| Crystal | Space group | Case | Theory | Remark | Result | expt. |
|---|---|---|---|---|---|---|
| B1 PbTe | - | - | PET-OMat-S (machine-learned potential) | - | volume 35 Å³ per atom | volume = 33.73 Å³/atom (diffraction) |
| Li2SiO3 | #36 | (100) biaxial strain, ε_∥ = -2.4%, ε_⊥ = 0 | LDA | without LO-TO splitting | top optical phonon 1058 cm⁻¹ | - |
| magnesium tin tantalum oxide MgSnTa2O8 | #38 | - | SevenNet-l3i5 (machine-learned potential) | - | lowest optical phonon at the zone centre (negative if imaginary) -123.3 cm⁻¹ | - |
| cesium calcium manganese arsenide CsCaMn4As4 | #123 | - | GGA-PBE | - | lattice constant a 3.994 Å; lattice constant c 13.87 Å | - |